- TlCuTe$_{2}$ (P$\bar{4}$m2): DFT-r2SCAN density ρ 6.887 g/cm³, mean nearest-neighbour (NN) spacing 2.667 angstrom, lattice constant a 4.475 angstrom, c lattice constant 6.299 angstrom, ⟨d⟩ from the Te site to its 4 NNs 2.745 angstrom
- Au$_{4}$NiPt$_{5}$ (P4/mmm): MACE-MPA-0 (machine-learned potential) formation energy from the elements 0.04 eV/atom
- V$_{2}$PbO$_{6}$ (Pmma): DFT-r2SCAN formation energy from the elements -2.22 eV/atom; vs experiment: V2PbO6 (Pnma): formation enthalpy -1842 kJ/mol (room-temperature solution calorimetry)
- V$_{2}$MgO$_{6}$ (C2/m): DFT-PBEsol median of the optical transition energies 5.676 eV
- CoLaO$_{3}$ (Imma): PET-OMat-S (machine-learned potential) V/N 11.5 Å3/atom; vs experiment: CoLaO3 (Pm-3m): volume 11.15 Å³/atom (diffraction)
- GeAl$_{2}$S$_{4}$ (C2/m): vdW-DF-cx electron effective mass 0.22 m_0
- Ni$_{3}$PtFe$_{2}$ (P4/mmm), -0.8% biaxial strain in the (001) plane: DFT-PBEsol lattice constant a 2.544 angstrom, c lattice constant 10.68 angstrom, density ρ 11.61 g/cm³, mean nearest-neighbour (NN) spacing 2.490 angstrom, shortest Pt–neighbor distance in the first coordination shell 2.544 angstrom, maximum first-shell bond length around platinum 2.634 angstrom
- VTaNb$_{3}$N$_{5}$ (Cm), -1% biaxial strain in the (001) plane: PET-OMAD-S (machine-learned potential) V/N 10.1 Å3/atom
- CuBC$_{4}$N$_{4}$ (P$\bar{4}$3m): B3LYP computed E$_{g}$ (direct) 5.192 eV
- BaCaAg2As2 (P-3m1): DFT-PBEsol formation energy from the elements -0.78 eV/atom
- Bi$_{2}$AsSe$_{2}$ (C2/m), at 2 GPa: rVV10 computed electronic band gap 0.00 eV
- SnCoAu$_{2}$ (F$\bar{4}$3m): HSEsol (remark: doubtful: it includes the strain energy of another functional's geometry) E − E(P4/mmm) -112.0 meV atom⁻¹
- ZnPbMg$_{2}$Te$_{4}$ (Pm): SCAN V/N 33.6 Å3/atom
- SnCa$_{4}$GeSe$_{6}$ (C2/m): DFT-PBEsol computed E$_{g}$ (direct) 1.380 eV
- Pd$_{4}$La$_{2}$As$_{3}$Sb (P$\bar{4}$m2): DFT-HSE06 (remark: doubtful: it includes the strain energy of another functional's geometry) formation energy from the elements -1.09 eV/atom
- Al$_{2}$Mn$_{3}$PdZr$_{2}$ (P3m1), +0.8% biaxial strain in the (10-10) plane: SevenNet-0 (machine-learned potential) V/N 16.0 Å3/atom
- ZrHfMg$_{2}$N$_{4}$ (P2/m): DFT-PBEsol bulk modulus B 190 GPa
- CrF6 (R-3), -0.75% biaxial strain in the (11-20) plane: DFT (LDA) E(ε) − E(0) 0.219 meV atom⁻¹, direction-averaged in-plane stress σ$_{ip}$ (positive for tension) -0.462 GPa
- Co3RhNi2 (P3m1): DFT-PBEsol V/N 11.1 Å3/atom
- Sc$_{4}$PAsBi$_{2}$ (P2/m): DFT-HSE06 computed electronic band gap 0.00 eV
- ZnPt$_{4}$O$_{8}$ (R$\bar{3}$m): DFT-PBEsol D(E) averaged from about 0.4 eV below to about 0.4 eV above E$_{F}$ 0.443 states/eV per atom
- ReMoVSe5Te (Cm), +3.6% shear strain between [010] and [100]: r2SCAN+D3(BJ) computed E$_{g}$ (direct) 0.933 eV
- C$_{5}$H$_{8}$Te$_{3}$ (C2/c): r2SCAN+rVV10 electron effective mass 0.88 m_0
- Ga$_{2}$Cu$_{5}$ZnCa$_{4}$ (Amm2): PET-OMAD-S (machine-learned potential) lowest optical phonon frequency at Γ (imaginary shown as negative) 80.37 1/cm